PBEsol predicts that YPd2Be4 (space group I4/mmm) has a formation enthalpy of -0.4 eV atom⁻¹.
r²SCAN predicts that CrSBr (space group P42/mmc) has a D_calc of 4.18 g/cm3, an energy above the convex hull of competing phases of 35 meV/atom and a cohesive energy of 3.63 eV atom⁻¹. Measurements on CrSBr (Pmmn) find a density of 4.099 g/cm³ (single crystal, 294 K, X-ray density, single-crystal X-ray diffraction).
r2SCAN, for the best-conducting or the mean polarisation gives YIrP (space group I41md) a lowest plasmon energy (best-conducting or mean polarization) of 18.46 eV.
r²SCAN gives Rh2CoGa (space group I4/mmm) a calculated E_g of 0.0 eV.
r2SCAN+rVV10 gives PbGeS3 (space group P21) an atomic volume of 25 Å^3/atom.
r²SCAN predicts that CaB2O3F2 (space group C2) has a D_calc of 3.23 g/cm3, an energy above the convex hull of competing phases of 92 meV/atom and a cohesive energy of 6.19 eV atom⁻¹.
r2SCAN+rVV10 gives SnClF (space group Pnma) a highest Γ-point phonon frequency without LO–TO splitting of 348 cm-1, a phonon frequency ω of the strongest Raman-active mode with 120 < ω < 400 cm⁻¹ of 248 cm-1, a Raman scattering efficiency of the strongest peak in the 120–400 cm⁻¹ range of 373.2 10⁻⁹ per cm and steradian, a total Raman efficiency S_tot in the 120–400 cm⁻¹ window without LO lines of 825.4 10⁻⁹ per cm and steradian and an integrated intensity of the strongest Raman peak between 120 and 400 cm⁻¹ relative to the whole spectrum of 31 %.
phonons alone in r2SCAN, at 300 K gives AuPbSb (space group P63mc) a mean free path of conduction electrons at 300 K with the r2SCAN meta-GGA of 5.9 nm.
r2SCAN+rVV10 predicts that Ag2IrNbS4 (space group R3m) has an atomic volume of 19 Å^3/atom.
r2SCAN+rVV10 predicts that KBr3 (space group Pnnm) has a mean refractive index change per unit pressure of 78.29 10⁻³ per GPa, a max. AOFM for longitudinal acoustic waves of 279.03 10⁻¹⁵ s³/kg and a largest Brillouin scattering figure of merit n⁷p²/ρv of 2573.3 10⁻⁹ m² s/kg.
PBEsol, Reuss's bound at 300 K predicts that LaTcSi3 (space group I4mm) has a PBEsol Reuss bulk modulus K_R at 300 K of 109 GPa.
HSE06 predicts that FrH (space group Pm-3m) has a calculated smallest direct gap of 3.26 eV.
r²SCAN gives BaPb2BrF5 (space group P4/nmm) a formation enthalpy of -2.9 eV atom⁻¹.
PBEsol, Reuss's bound at 300 K gives YbCuAs (space group P63/mmc) a PBEsol Reuss bulk modulus K_R at 300 K of 69 GPa.
r2SCAN with independent particles and HSE06's gap gives Hg3GaSn2F9 (space group P-1) an ion-clamped dielectric constant within the independent-particle approximation (IPA) of 4.10, a polarization anisotropy of the absorption onset of 0.43 eV, a photovoltaic efficiency limit for an absorber thickness of 500 nm of 7.6 % and an α(589 nm) of 0.00 per μm.
HSE06 gives NaN3 (space group R-3m) an atomic volume of 15 Å^3/atom.
HSE06+D3 gives GaGeS (space group R-3m) an atomic volume of 22 Å^3/atom.
r²SCAN gives YIr3B (space group Pm-3m) a formation enthalpy of -0.7 eV atom⁻¹.
r²SCAN gives Rb4OBr2 (space group I4/mmm) an atomic volume of 37 Å^3/atom. As measured, it has a volume of 36.52 Å³/atom (diffraction).
r2SCAN+rVV10 predicts that InCr3S6 (space group C2/m) has a maximum on-site magnetic moment of 2.79 Bohr magnetons, a magnetization of 0.00 T and a min(E_non-FM) − E_FM of -4.5 meV per magnetic atom.
r2SCAN, for one domain at 0 K predicts that Ba3O2(O2) (space group Imm2) has an unsigned longitudinal piezoelectric modulus d in the c direction of 10.9 pC/N.
r²SCAN gives CuZn(CN)3 (space group Ima2) a high-frequency dielectric constant of 2.22, a min ω_opt(Γ) of 7 cm-1 and a highest optical phonon frequency for q → 0 including the nonanalytic term of 2289 cm-1.
r²SCAN predicts that HfReSi (space group P-62m) has a width of the hyperbolic energy window of 0.00 eV, a chroma of 2, a L* colour parameter of 77, a CIELAB red–green component of -1, a CIELAB b* of -1 and a minimum plasma frequency over polarization directions of 1.77 eV.
r²SCAN gives matlockite-type SrClF an atomic volume of 20 Å^3/atom. As measured, SrClF (P4/nmm) has a volume of 19.74 Å³/atom (diffraction).
isotropic Eliashberg theory in PBEsol predicts that RuZn3 (space group Pm-3m) has a superconducting transition temperature from isotropic Eliashberg theory of 0.2 K.
r²SCAN predicts that Ti3TlN (space group Pm-3m) has a formation enthalpy of -0.9 eV atom⁻¹.
r²SCAN predicts that zinc-blende GeC (space group F-43m) has a D_calc of 5.90 g/cm3, an energy above the convex hull of competing phases of 368 meV/atom and a cohesive energy of 5.38 eV atom⁻¹.
r²SCAN predicts that KH3F4 (space group R-3c) has an atomic volume of 11 Å^3/atom. When it is measured, the volume is 11.86 Å³/atom (diffraction).
HSE06 predicts that BiBr3 (space group Pnnm) has a calculated E_g of 3.2 eV.
HSE06 gives SrLuInTe3 (space group C2/m) a calculated E_g of 1.2 eV.
r²SCAN predicts that perovskite YScO3 has a calculated smallest direct gap of 5.06 eV.
r²SCAN predicts that LiBiOF2 (space group P4/nmm) has a formation enthalpy of -2.4 eV atom⁻¹.